Calculated properties

formula; space group; functional; result; observed
Pt₂Sb; C2/m; DFT-r2SCAN; "interband ε2 at 3 eV 13; interband ε2 at 5 eV 9.0"; -
Cu₂Ni₂Co; P3̄m1; DFT-r2SCAN; "unscreened Drude ħω_p 7.02 eV; smallest principal Drude plasma energy ħω_p 6.27 eV; −ε1/ε2 at 633 nm 0.68; solar absorptance αs (opaque) 27 %; visible light transmittance of a 10 nm film 24 %; energy width ΔE of the hyperbolic window 0.00 eV"; -
Sn₂Mn₃S₂; R3̄m; DFT-r2SCAN; "magnetic moment on the manganese atom 3.42 μB; magnetic moment on the sulfur atom -0.06 μB"; -
Cs3Pb2I3Br4; Immm; r²SCAN+rVV10 shifted to the HSE06 gap; "refractive index along the a axis at 589 nm 2.17; real part of the refractive index for E ∥ b at 589 nm 2.44; refractive index along the c axis at 589 nm 2.12"; -
V₂AlBaO₈; P3̄m1; DFT-r2SCAN; formation enthalpy -2.7 eV/atom; -
(NH₄)₂SrFe(CN)₆; P2₁/c; r²SCAN+rVV10; atomic volume 12 A^3/atom; volume 12.61 Å³/atom (300 K, diffraction)
Zn₅Pd₅Y₂; Pmmm; DFT-r2SCAN; "average Bader charge of Y 1.79 e; average Bader charge of Pd -0.79 e; average Bader charge of Zn 0.07 e"; -
TlGaO2; Ima2; DFT-r2SCAN; atomic volume 16 A^3/atom; -
Cs2LiLaAt6; Fm-3m; r²SCAN+rVV10; "calculated direct gap Eg^dir 3.12 eV; calculated band gap including spin-orbit coupling 2.56 eV; calculated direct gap Eg,dir with spin-orbit coupling included 2.56 eV"; -
C₆H₄IN₃; P2₁/c; r²SCAN+rVV10; "I-site Vzz 127 ×10²¹ V/m²; electric field gradient asymmetry η at the iodine nucleus 0.08; absolute value of the nuclear quadrupole coupling constant of iodine 2106 MHz; highest zero-field quadrupole resonance frequency of the I nuclei 631 MHz"; -
ScEuAs; I4/mmm; DFT-r2SCAN; "spectral reflectance R(λ) at 450 nm 39 %; spectral reflectance R(λ) at 550 nm 31 %; spectral reflectance R(λ) at 633 nm 31 %; spectral reflectance R(λ) at 650 nm 31 %"; -
RbGeBrF₂; P2₁/m; r²SCAN+rVV10; "mean atoms-in-molecules (AIM) basin volume for Rb 27.3 Å3; mean atoms-in-molecules (AIM) basin volume for Ge 20.6 Å3; mean atoms-in-molecules (AIM) basin volume for Br 38.9 Å3; mean atoms-in-molecules (AIM) basin volume for F 17.0 Å3"; -